Simulation summary

Sr2TiGeO6 (Fm-3m) was studied in PET-OMat-S (machine-learned potential), where its volume per atom equals 11.8 Å^3/atom.

Ba3GeO (Imma) was studied in r2SCAN+rVV10, where its volume per atom equals 30.4 Å^3/atom.

ordered Mg0.25Zn0.75GeAs2 (P1) was studied in r²SCAN, where its volume per atom equals 23.1 Å^3/atom.

Within GGA-PBEsol, TaCr2Mn (F-43m) is found to have a volume per atom of 12.5 Å^3/atom.

Li6BiSb (P4/mmm) ((1,1) superlattice) was studied in GGA-PBEsol, where its volume per atom equals 17.7 Å^3/atom.

Within MS0, Co8B3C (P422) (remark: doubtful) is found to have a volume per atom of 8.5 Å^3/atom.

Within SevenNet-l3i5 (machine-learned potential), Ta3VC2Si2 (Pm) is found to have a volume per atom of 13.4 Å^3/atom.

NaAu3HfTe4 (P-43m) was studied in MS1, where its volume per atom equals 30.1 Å^3/atom.

KCaBiI6 (P312) (+1.6% (0001) biaxial strain) was studied in GGA-PBEsol, where its volume per atom equals 45.6 Å^3/atom.

Al4CS4 (Cmc21) was studied in rMS-RPBEl, where its volume per atom equals 20.3 Å^3/atom.

YMoO3 (Pnma) (+2.4% uniaxial strain along [001]) was studied in GGA-PBEsol (remark: not the ground state; doubtful), where its volume per atom equals 11.6 Å^3/atom.

MgSc3Pd2 (P4/mmm) was studied in r²SCAN, where its volume per atom equals 19.5 Å^3/atom.

NiPtPd8Bi2 (C2/m) (under 4.5 GPa pressure) was studied in r2SCAN+SOC, where its volume per atom equals 15.7 Å^3/atom.

ordered HfSe1.5Te0.5 (Cm) (under 4 GPa pressure) was studied in rev-vdW-DF2, where its volume per atom equals 24.2 Å^3/atom.

Cu3O (P-31m) was studied in r²SCAN, where its volume per atom equals 10.7 Å^3/atom.

Within AM05, ordered Ga0.75Al0.25As (Amm2) is found to have a volume per atom of 22.9 Å^3/atom.

cubic BaF2 was studied in PET-MAD-S 1.6 (machine-learned potential), where its volume per atom equals 19.8 Å^3/atom. In the lab, it shows a volume of 19.86 Å³/atom (diffraction).

CoCu2In2 (P3m1) (under 4 GPa pressure) was studied in HSE (remark: doubtful), where its volume per atom equals 16.4 Å^3/atom.

Within r2SCAN+SOC, CuYTe2 (I-42d) is found to have a volume per atom of 33.2 Å^3/atom.

Within DFT-LDA, YGaAl3N5 (Imm2) is found to have a volume per atom of 11.6 Å^3/atom.

Pt5Ag (P4/mmm) was studied in vdW-DF-C09, where its volume per atom equals 15.4 Å^3/atom.

Within r²SCAN, Mg2CdTeSe2 (P21) is found to have a volume per atom of 29.4 Å^3/atom.

Within DFT-LDA, In2SbTe (P4/mmm) is found to have a volume per atom of 27.2 Å^3/atom.

Mn2Ge (P63/mmc) was studied in GGA-PBEsol, where its volume per atom equals 12.1 Å^3/atom.

ordered Mg0.5Zn0.5O (P4/mmm) (uniaxial strain ε = +0.5% along [110]) was studied in rigid-ion Morse (force field), where its volume per atom equals 9.3 Å^3/atom.

Ta3Mn (P4/mmm) was studied in rSCAN, where its volume per atom equals 16.1 Å^3/atom.

Within r²SCAN, Rb3WO3F3 (R3) is found to have a volume per atom of 19.0 Å^3/atom.

Hf2Mn (I4/mmm) was studied in mBEEF, where its volume per atom equals 17.3 Å^3/atom.

Within HSE03, LaCu4In (Cmmm) is found to have a volume per atom of 18.0 Å^3/atom.

Within r²SCAN, CdScSbTe (R3m) is found to have a volume per atom of 35.5 Å^3/atom.

Within r2SCAN+rVV10, BaPb2SnTe4 (P4/mmm) is found to have a volume per atom of 36.1 Å^3/atom.

Fr4AgBr3 (Cmmm) was studied in HSE, where its volume per atom equals 54.6 Å^3/atom.